Computed values

Q: What does PBEsol+D3(BJ) give for a nanosheet of Sn2PNCl2 (remark: doubtful)?
A: The electron affinity is 5.13 eV.

Q: What does AM05 give for Sr3LaTa3O12 in R3m?
A: The computed minimum direct band gap is 3.203 eV.

Q: What does PET-OMat-S (machine-learned potential) give for WVC in Pna2_1?
A: The min. optical phonon freq. at Γ (imag. as negative) is 113.5 1/cm.

Q: What does DFT (PBEsol) give for a nanosheet of H2MnO2 (-1% biaxial strain in its plane)?
A: The ionization energy is 1.71 eV.

Q: What does DFT (PBE) give for InGa2P3 in R3?
A: The mean atomic volume is 22.6 Å3/atom.

Q: What does MACE-MPA-0 (machine-learned potential) give for RuPtGeSi in P4mm?
A: The mean atomic volume is 14.5 Å3/atom.

Task: estimate the DFT (PBE) result for Nb3Si in I-4 (-1.5% biaxial strain in the (001) plane).
Answer: electronic density of states near the Fermi level (within about 0.4 eV) 0.737 states/eV per atom, strain-induced change in total energy 4.322 meV/atom and half-trace of the in-plane stress tensor (compression negative) -2.897 GPa

Q: What does PBE+D3(BJ)+U give for Sn2ZnO3 in Cmm2 (at 3 GPa)?
A: The computed minimum direct band gap is 0.997 eV.

Q: What does PET-MAD-S 1.6+D3(BJ) (machine-learned potential) give for La4HfTi3O14 in R-3m (-3.6% biaxial strain in the (0001) plane)?
A: The mean atomic volume is 12.5 Å3/atom.

Q: What does SevenNet-0 (machine-learned potential) give for WCo3 in Pm-3m?
A: The min. optical phonon freq. at Γ (imag. as negative) is 131.7 1/cm.

Q: What does TPSS give for CoPt2NiSi4 in Pm (-3% biaxial strain in the (010) plane, other dimensions held) (remark: doubtful: the average over energy may be far from the value at the Fermi level itself, and can even change the other way)?
A: The electronic density of states near the Fermi level (within about 0.2 eV) is 0.269 states/eV per atom.

Task: estimate the rev-vdW-DF2 result for TlAl2CAs in P4mm.
Answer: theoretical density 5.544 g cm⁻³, mean NN distance 2.273 Å, lattice parameter a 3.856 Å, c lattice constant 6.956 Å and mean As-site bond distance (CN = 4) 2.516 Å

Q: What does DFT (PBEsol) give for CaCo4O8 in R-3m (+2% uniaxial strain along [0001])?
A: The maximum site-projected spin moment is 0.418 Bohr magnetons, the strain-induced change in total energy is 1.422 meV/atom and the applied uniaxial stress (σ > 0 for tension) is 2.084 GPa.

Task: estimate the DFT (PBE) result for Ti2SiGe in Pmmm (+1% biaxial strain in the (001) plane).
Answer: electronic density of states near the Fermi level (within about 0.2 eV) 0.601 states/eV per atom, strain-induced change in total energy 1.544 meV/atom and half-trace of the in-plane stress tensor (compression negative) 1.518 GPa

Task: estimate the HSE06@PBE result for α-Si3N4.
Answer: computed minimum direct band gap 6.198 eV
Measurements on it find an optical gap of 5.6 eV (powder, diffuse reflectance edge).

Q: What does DFT (PBEsol) give for Nb3AsP2 in Cm (+1% biaxial strain in the (010) plane)?
A: The mean atomic volume is 16.3 Å3/atom.